Computed values

Within PET-OMat-S (machine-learned potential), BaPdIrSi2 (space group I-4m2) is found to have a shear modulus (Hill average) of 30.00 GPa, a Young's modulus (Hill average) of 77.00 GPa, an elastic constant C11 of 114.7 GPa, an elastic constant C12 of 29.26 GPa, an elastic constant C13 of 46.19 GPa and an elastic constant C33 of 68.91 GPa. Within r2SCAN, ScIn3AlN5 (space group Imm2) (ε_biax = +2% in the (001) plane) is found to have an energy relative to the unstrained cell of 4.658 meV/atom and a mean in-plane stress, positive in tension of 2.585 GPa. C22H32Se4 (space group P-1) (in the C22H32S4 lattice) was studied in DD-PBE0, where its calculated smallest direct gap equals 3.510 eV. Within PBEsol, LiSe8 (space group Cm) is found to have a calculated band gap of 0.0 eV. Within HSE06, Fe4Pt4Ni (space group I4/mmm) is found to have a volume of 14 Å³ per atom. C14H12Br4 (space group P-1) (external pressure of 1.5 GPa) was studied in HSE06+D3, where its volume equals 11 Å³ per atom. Measurements on C14H12Br4 (P-1) at ambient pressure find a volume of 12.28 Å³/atom (100 K, diffraction). Ta4RuCo4Ni (space group P4/mmm) was studied in PBEsol, where its volume equals 14 Å³ per atom. Within SCAN, B2 TiCo is found to have a density of states within about 0.2 eV of the Fermi level of 0.541 states/eV per atom, a mean Fermi velocity of 4.453 10⁵ m/s, a spin polarisation near the Fermi level of 57.52 % and a largest spin moment on one atom of 1.380 μB. NaCa2BiO5 (space group Immm) was studied in HSE06, where its mean electron effective mass equals 0.51 electron masses. Within HSE06, MoW2Se3Te3 (space group P3m1) (external pressure of 4 GPa) is found to have a density of states within about 0.2 eV of the Fermi level of 0.219 states/eV per atom. Within AM05, Sc3Co2Zn (space group P4/mmm) (NM calculation) (remark: doubtful: it includes the strain energy of another functional's geometry) is found to have an energy relative to the ferromagnetic start of 1.77 meV per Co atom. Within Hartree-Fock, zinc telluride (space group P4_2/mnm) (+4.5% [110]/[001] shear strain) is found to have a calculated smallest direct gap of 8.228 eV. Experimentally, unstrained ZnTe (F-43m) has a band gap of 2.39 eV (2 K). Within SevenNet-0 (machine-learned potential), Ta8Nb2Pd (space group C2/m) is found to have a shear modulus (Hill average) of 19.36 GPa, a Young's modulus (Hill average) of 56.19 GPa, a Poisson's ratio (Hill average) of 0.451, a longitudinal speed of sound in a polycrystal of 3.854 km/s, a transverse speed of sound in a polycrystal of 1.152 km/s and an elastic Debye temperature of 149.1 K. Within MS2, barium aluminum tantalate (space group Fm-3m) is found to have a calculated band gap of 3.9 eV. Within r2SCAN, Ca5Pb4Al (space group P4/mmm) (at 1 GPa) (remark: doubtful: the k-mesh, or the interpolation on it, may be too coarse) is found to have a lattice constant a of 3.698 Å and a lattice constant c of 20.62 Å. Within HSE06, CaCd (space group Pnma) (in the CaZn lattice) is found to have a calculated band gap of 0.0 eV.